Computed values

Calculations on NbSiC2 (P-4m2) with DFT-PBEsol yield an elastic Debye temperature of 445.0 K. Calculations on zinc blende ZnS ([111] axis strained uniaxially by +1.5%) with Stillinger-Weber (force field) yield a volume of 19.8 Å³/atom. Experiment gives unstrained ZnS (F-43m) a volume of 19.84 Å³/atom (diffraction). With Tersoff (force field), we obtain for wurtzite ZnO (P63mc) (-1% biaxial strain in the (0001) plane) an energy relative to the unstrained cell of 1.645 meV/atom and a mean in-plane stress, positive in tension of -2.258 GPa. Calculations on TiW2N3 (P-6m2) with DFT-PBEsol yield an energy of formation of -0.89 eV/atom. With PET-MAD-S 1.6 (machine-learned potential), we obtain for cubic rubidium hexafluorogermanate an energy of formation of -3.02 eV/atom. With LAK, we obtain for tetragonal S1 Te1 Zn2 (P-4m2) (+3% (001) biaxial strain) an energy relative to the unstrained cell of 13.39 meV/atom and a mean in-plane stress, positive in tension of 2.589 GPa. With DFT-r2SCAN, we obtain for rhombohedral Rh1 Ru1 (R-3m) a resistivity times mean free path, ρλ (in the basal plane) of 3.801 10⁻¹⁶ Ω m² and a resistivity times mean free path, ρλ (along c) of 4.798 10⁻¹⁶ Ω m². Calculations on löllingite-type ruthenium diarsenide with DFT-PBEsol yield a transverse speed of sound in a polycrystal of 3.701 km/s and an elastic Debye temperature of 478.4 K. With HSE03, we obtain for tetragonal B2 Ga1 N2 P1 (I-4m2) (+3.6% (001) biaxial strain) a theoretical band gap of 1.62 eV. Calculations on rhombohedral Ge1 S1 Se1 Sn1 (R3m) ((0001) biaxial strain, ε∥ = +3%, ε⊥ = 0) with DFT-PBEsol yield a theoretical band gap of 0.23 eV. With TPSS, we obtain for LiH (Fm-3m) a volume of 7.5 Å³/atom. Measurements on it find a volume of 8.45 Å³/atom (diffraction). Calculations on tetragonal Ge1 Si2 Sn1 (P-4m2) ((001) biaxial strain, ε∥ = -1.5%, ε⊥ = 0) with DFT-PBEsol yield an energy relative to the unstrained cell of 5.657 meV/atom and a mean in-plane stress, positive in tension of -2.609 GPa. Calculations on PbAs2O6 (P-31m) with DFT-r2SCAN (remark: doubtful: it includes the strain energy of another functional's geometry) yield an energy of formation of -1.46 eV/atom. With GFN1-xTB (tight binding), we obtain for tetragonal Al1 Ga1 P2 (P-4m2) (+1% (001) biaxial strain) a volume of 22.1 Å³/atom. With DFT-PBEsol, we obtain for rhombohedral N2 Na1 Ta1 (R-3m) a mean electron mass of 0.59 m_e. With DFT-PBE, we obtain for CsCl-type ruthenium monoaluminide a volume of 13.5 Å³/atom. Measurements on it find a volume of 13.39 Å³/atom (diffraction).